Simulation summary

V2Ir3Cd (P4/mmm); PET-OMAD-S (machine-learned potential); E_f: -0.33 eV atom⁻¹
alpha-UH2O4, (100)-plane biaxial strain: +3%; DFT-r2SCAN; volume: 11.3 A^3/atom [experiment: unstrained UH2O4 (Pbca): volume 12.59 Å³/atom (diffraction)]
HfVAg (P4/nmm); PET-OMAD-S (machine-learned potential); bulk modulus: 133 GPa
RuSb4 (C222_1); SevenNet-l3i5 (machine-learned potential); volume: 25.8 A^3/atom
Cs6H4ClF (C2/m); r2SCAN+D3(BJ); E_f: -1.05 eV atom⁻¹
CuAlTe2 (Pm); r2SCAN+D3(BJ); hole conductivity effective mass (directional harmonic mean): 0.349 mₑ; polycrystalline shear modulus in the Voigt-Reuss-Hill approximation: 10.57 GPa; VRH Young's modulus: 27.72 GPa; νH: 0.312
UCoSb (F-43m); r2SCAN+SOC; total magnetic moment per atom: 0.63 μ_B/atom
BaSrF2 (R-3m); DFT (LDA); volume: 25.6 A^3/atom
CsBH2F2 (Imm2); DD-r2SCANH; calculated energy band gap: 9.62 eV
Hf2TiSe6 (R-3); rMS-RPBEl; calculated Eg (direct): 0.829 eV
LaV2O6 (C2/m); SevenNet-0 (machine-learned potential) (remark: doubtful: it relaxed to a cell whose proportions differ from the given one's by over 8%); softest optical mode frequency at q = 0 (negative if unstable): -31.41 cm^-1
Cu3AgNb4O12 (P1), at 5 GPa; DFT-PBEsol; me*: 0.94 mₑ
Sc6S2OSe6 (Imm2); SevenNet-0 (machine-learned potential); volume: 32.5 A^3/atom
ScHfN (P-6m2), at p = 10 GPa; DFT-r2SCAN; unit cell dimension a: 3.104 Å; lattice parameter c: 10.41 Å; volumetric mass density: 9.083 g/cm³; average nearest-neighbor distance: 2.334 Å; smallest first-neighbour distance of nitrogen: 2.164 Å; maximum first-shell N–neighbour separation r_max: 2.246 Å
full-Heusler MnCo2Al, (110)-plane biaxial strain: -0.8%; DFT-r2SCAN; DOS within ~0.2 eV of EF: 0.502 states/eV per atom; Fermi velocity averaged over the Fermi surface: 1.796 10⁵ m/s; spin polarization P close to the Fermi level: 49.72 %; max. atomic spin moment ms: 2.751 μ_B
TiNi3SiGe (P-6m2), at p = 4 GPa; DFT-r2SCAN; unit cell dimension a: 4.118 Å; lattice parameter c: 4.969 Å; volumetric mass density: 7.387 g/cm³; average nearest-neighbor distance: 2.394 Å; smallest first-neighbour distance of germanium: 2.378 Å; maximum first-shell Ge–neighbour separation r_max: 2.696 Å